Computed values

GW (G0W0@PBEsol) gives Ga2AlPAs2 (space group I-4m2, No. 119) (under biaxial strain of +2% in the (001) plane) a calculated band gap of 1.53 eV.
GFN1-xTB (tight binding) predicts that anatase TiO2 (space group I41/amd) (+4.5% shear strain between [100] and [001]) (remark: without LO-TO splitting) has a top optical phonon of 551 cm⁻¹. When unstrained TiO2 (anatase, I41/amd) is measured, the highest zone-centre phonon is 639 cm⁻¹ (powder, Raman).
GGA-PBE predicts that ZrS (space group P4/nmm) has a calculated band gap of 0.00 eV. As measured, ZrS (NaCl type, Fm-3m) has a band gap of 0 eV (a metal, no gap).
HSE06 gives Ba2AsVO6 (space group P4/mmm) a calculated band gap of 0.00 eV.